DFT results

Task: estimate the Stillinger-Weber (force field) result for ordered Cd0.75Hg0.25S0.5Te0.5 [No. 160].
Answer: average volume per atom 29.1 Å^3/atom

Task: estimate the DFT (r2SCAN) result for PdCo3GeSi3 [R3].
Answer: average volume per atom 11.8 Å^3/atom

Task: estimate the MACE-MPA-0 (machine-learned potential) result for In3Sc2Hf3 [No. 71].
Answer: average volume per atom 22.1 Å^3/atom

Task: estimate the DFT (PBEsol) result for Pb2SnS3 [No. 164].
Answer: average volume per atom 25.0 Å^3/atom

Task: estimate the PET-OMat-S (machine-learned potential) result for TaW2 [Fd-3m].
Answer: average volume per atom 17.6 Å^3/atom

Q: What does hybrid DFT (HSE06) give for GaZnCd4N2 [No. 187]?
A: The average volume per atom is 17.5 Å^3/atom.

Q: What does DFT (PBEsol) give for V5Ge3 [No. 193] (ε_[1-100] = -1%, uniaxial)?
A: The average volume per atom is 13.7 Å^3/atom.
Measurements on unstrained V5Ge3 (P63/mcm) find a volume of 14.23 Å³/atom (diffraction).

Task: estimate the DFT (PBEsol) result for HgBiSb [C2/m].
Answer: average volume per atom 29.5 Å^3/atom